Computed values

compound	symmetry	system	theory	remark	result	experiment
In₃AuO₆	P1̄	-	DFT-HSE06	-	calculated smallest direct band-gap energy Eg,dir 2.99 eV; calculated band gap including spin-orbit coupling 2.62 eV; crystallographic density Dx 8.62 g cm⁻³; decomposition energy (negative if stable) 52 meV atom⁻¹	-
ZnMg₂O₃	Immm	-	harmonic phonons in HSE06 (as a correction to r2SCAN's)	-	minimum Γ-point optical mode frequency with the HSE06 hybrid functional (imaginary modes negative) 163 cm⁻¹; highest zone-centre mode wavenumber from HSE06 neglecting LO/TO splitting 509 cm⁻¹; phonon ω_min over cell-doubling q (HSE06, < 0 if imaginary) 114 cm⁻¹; largest imaginary phonon frequency (HSE06, given as negative, 0 if none) 0 cm⁻¹; phonon ω_max (HSE06) 669 cm⁻¹; first moment of the normalized HSE06 phonon DOS 355.7 cm⁻¹	-
HfSn2	P6222	-	r2SCAN+rVV10, from the Fermi surface	-	mean intraband plasma frequency 4.72 eV	-
Er₆CsCI₁₂	R3̄	-	DFT-r2SCAN	without scattering by spins	lattice thermal conductivity along the a axis at 300 K from the Boltzmann transport equation with r2SCAN 0.32 W m⁻¹ K⁻¹; r2SCAN lattice thermal conductivity κL in the b direction at 300 K from the phonon Boltzmann equation 0.32 W m⁻¹ K⁻¹; lattice thermal conductivity along [001] at 300 K obtained by solving the BTE with r2SCAN force constants 0.42 W m⁻¹ K⁻¹; r2SCAN-BTE orientationally averaged lattice thermal conductivity at 300 K in the isotopically pure limit 0.35 W m⁻¹ K⁻¹; largest principal value of the r2SCAN BTE lattice thermal conductivity tensor at 300 K 0.42 W m⁻¹ K⁻¹	-
ZrCuRbTe₃	Cmcm	-	DFT-r2SCAN	-	modulus of rigidity 17 GPa; tensile modulus 41 GPa	-
LiCuIn2Se4	I-4	(211) surface	DFT-r2SCAN	-	surface energy σ 0.57 J m⁻²	-
CrLaOS₂	Pnma	-	DFT-r2SCAN	-	cell volume per atom 17.7 A^3/atom	volume = 17.41 Å³/atom (diffraction)
Bi₃In₄As	Pm3̄m	-	r2SCAN+rVV10, for the best-conducting or the mean polarisation	above a zero of ε1 at 1.23 eV that is too damped to count	lowest plasmon energy for the most conductive or the average polarisation 13.48 eV	-